Compound; Space group; System; Functional; Remark; Result; experiment
PbGeO₄; I4₁md; -; SCAN+rVV10; doubtful: the gap is so narrow that the bands may be inverted; effective mass of electrons 0.12 m_e; -
Sr2IrGaN; P4/mmm; -; r²SCAN; -; volume 22.3 Å³ per atom; -
SrAgO2; P4/mmm; -; r²SCAN; -; B0 106 GPa; -
SnS; P3m1; (0001) biaxial strain, ε = +0.75%; rev-vdW-DF2; doubtful: it relaxed to a cell whose proportions differ from the given one's by over 8%; calculated energy gap 0.00 eV; unstrained SnS (alpha-SnS, orthorhombic Pnma): band gap = 1.05 eV